In₂GaAlO₆ (space group R3, No. 146) by GW (G0W0@PBE) => calculated energy band gap 3.71 eV
Ga (space group Cmce), +3.6% biaxial strain in the (100) plane by PBE => strain component in the direction normal to (100) -3.796 %
Ge₂Bi₂SeTe₄ (space group Cm, No. 8), +3% (001) biaxial strain, out-of-plane dimension fixed by PBEsol (remark: doubtful: the gap is so narrow that the bands may be inverted) => me* 0.10 m₀
ZnSnAs₂ (space group R3m, No. 160) by PBEsol => cell volume per atom 25.0 Å³/atom [measured: ZnSnAs2 (I-42d): volume = 25.04 Å³/atom (diffraction)]
MnFeTi4O8 (space group F-43m) by r2SCAN (remark: doubtful) => magnetization M 0.36 Bohr magnetons per atom
LiNiO2 (space group Fddd) by PBEsol => magnetization M 0.00 Bohr magnetons per atom
Sn₂Si₄C₅Ge (space group Pm, No. 6) by LDA => N(E) within ~0.4 eV of EF 0.084 states/eV per atom
PbFI, sheet, +1.5% biaxial strain in its plane by vdW-DF-cx => lowest optical phonon frequency at Γ (imaginary shown as negative) 43.68 1/cm
TaNbW₂Se₈ (space group Pmm2, No. 25), biaxial ε∥ = -2.4%, (010) plane by GFN1-xTB (tight binding) => N(E) within ~0.4 eV of EF 0.508 states/eV per atom, energy difference ΔE with respect to the unstrained lattice 11.44 meV/atom, half-trace of the in-plane stress tensor (compression negative) -4.100 GPa
NbRu₁₁ (space group R32, No. 155) by PET-MAD-S 1.6 (machine-learned potential) => lowest optical phonon frequency at Γ (imaginary shown as negative) 109.5 1/cm
spinel HgCr₂S₄ by CHGNet 0.3.0 (machine-learned potential) => cell volume per atom 19.7 Å³/atom
TaCu (space group C2/m, No. 12), biaxial ε∥ = +1%, (010) plane by PBE => N(E) within ~0.2 eV of EF 0.745 states/eV per atom, energy difference ΔE with respect to the unstrained lattice 1.926 meV/atom, half-trace of the in-plane stress tensor (compression negative) 1.948 GPa
HfSi₂ (space group Fddd, No. 70) by LAK => calculated energy band gap 0.00 eV [measured: HfSi2 (Cmcm): band gap = 0 eV (metallic, no gap)]
Y2CoAl8 (space group P4/mmm), at 5 GPa by CHGNet 0.3.0 (machine-learned potential) => cell volume per atom 17.2 Å³/atom
demicheleite-(Br) (BiSBr) (space group Pnma, No. 62) by r2SCAN+D3(BJ) (remark: doubtful) => hole eff. mass (directional harmonic avg.) 0.926 m₀
InGa2AsSb2 (space group I-4m2), on the lattice of InGa2PSb2 by PET-MAD-S 1.6 (machine-learned potential) => bulk elastic modulus 59 GPa